DFT results

Compound & Symmetry & Case & Theory & Remark & Result & experiment \\
\hline
Ge2SiC & R3m & - & optB88-vdW & - & average DOS within approximately ±0.4 eV of the Fermi level 0.121 states/eV per atom & - \\
Al5GaSb6 & Cm, #8 & (010) slab, 13.2 Å thick & PBE+D3(BJ) & - & electron affinity (EA) 3.85 eV & - \\
ordered In0.5Ga0.5Te & - & two-dimensional structure & DFT (PBEsol) & - & ionisation energy 5.44 eV & - \\
Co2NiSi6 & Immm, #71 & (100) slab, 7.5 Å thick & DFT (PBEsol) & - & average DOS within approximately ±0.2 eV of the Fermi level 0.519 states/eV per atom & - \\
LaMnAs & - & (100)-oriented film, film thickness ~8 Å, plane indexed on the ordered lattice, Pr replacing the outermost La atoms & DFT (PBEsol) & - & average nearest-neighbor distance 2.508 Å; out-of-plane distance between the outermost atoms 6.062 Å; first-neighbor distance from a substitutional site to the film's host atoms 2.838 Å & - \\
ordered Ba0.5Ca0.5FCl & P4mm, #99 & substitutional S on the Cl site (13-fold site), 12.5% S doping & DFT-LDA & - & cell parameter a 4.038 Å; unit-cell edge length c 6.908 Å; doped-site bond distance d_avg, averaged over the 13 nearest neighbours 3.328 Å; volumetric strain based on volume per atom 0.325 % & - \\
Zr4Co4Bi3Sb & P-43m, #215 & - & PET-OMat-S (machine-learned potential) & - & ΔEf -0.50 eV per atom & - \\
Ba2CaMoO6 & I4/m, #87 & neutral vacancy on the Ba sublattice, supercell size: 40 atoms & DFT (PBE) & - & M_tot per cell 2 Bohr magnetons; maximum local spin moment 0.141 Bohr magnetons & - \\
TiIrSi2 & Pmc2_1, #26 & - & DFT (r2SCAN) & - & cell parameter a 3.835 Å; lattice constant b 4.639 Å; unit-cell edge length c 6.360 Å & - \\
β-InSe & - & - & HSE06@PBE & - & theoretical Eg (direct) 0.983 eV & band gap = 1.34 eV (as the energy of the lowest free exciton, at 17 K, by optical absorption, on a single crystal) \\
CsK2GaCl6 & Fm-3m & - & PET-OMat-S (machine-learned potential) & - & ΔEf -1.70 eV per atom & - \\
NaTaO3 & R-3, #148 & - & MACE-MPA-0+D3(BJ) (machine-learned potential) & - & average volume per atom 13.0 Å^3/atom & NaTaO3 (Pnma): volume = 11.74 Å³/atom (diffraction) \\
NbWS2Se2 & Cm, #8 & two-dimensional structure, 2L & PBE+D3(BJ) & - & theoretical band gap 0.00 eV & - \\
ordered Mg0.75Cd0.25Cu2 & P-4m2, #115 & - & MACE-MPA-0 (machine-learned potential) & - & bulk elastic modulus 88 GPa & - \\
Ba3SrMg2P3Cl3 & Cm, #8 & - & DFT (r2SCAN) & - & hole effective mass (harmonic mean over directions) 0.839 mₑ & - \\
Si3Ge2Sn & P3m1, #156 & (11-20) slab, 8.1 Å thick hydrogen-passivated film & DFT (PBEsol) & - & electron affinity (EA) 3.47 eV & - \\
Nb3B2 & P4/mbm, #127 & - & r2SCAN+rVV10 & doubtful: it includes the strain energy of another functional's geometry & ΔEf -0.69 eV per atom & - \\
Mg3Zn3S2Se3Te & Pm, #6 & - & DFT (r2SCAN) & - & CBM effective mass 0.19 mₑ & - \\
Al3Ga5Te2Se2S4 & P1 & - & DFT (PBE) & - & ΔEf -0.55 eV per atom & - \\
Sb2Se2Te & R3m, #160 & two-dimensional structure, 1-layer & r2SCAN+D3(BJ) & - & theoretical band gap 0.97 eV & - \\
HfNbN2 & P-3m1 & (11-20) surface, 6.0 Å film & PET-OMat-S (machine-learned potential) & - & surface formation energy 2.03 J m-2 & - \\
Pb2SnSe2Te & Imm2 & (100) surface, 8.7 Å film & PET-OMat-S (machine-learned potential) & - & surface formation energy 0.20 J m-2 & - \\
TiGe2O6 & C2, #5 & (001) slab, 17.3 Å thick & PBEsol+U & - & theoretical Eg (direct) 3.937 eV & - \\
hexagonal CdS & - & substitutional Bi on the S site, site fraction 1/18 & DFT (PBEsol) & doubtful: the moment doesn't fit the electron count, so bands are partly filled on this k-mesh & M_tot per cell 0.896 Bohr magnetons; maximum local spin moment 0.237 Bohr magnetons & - \\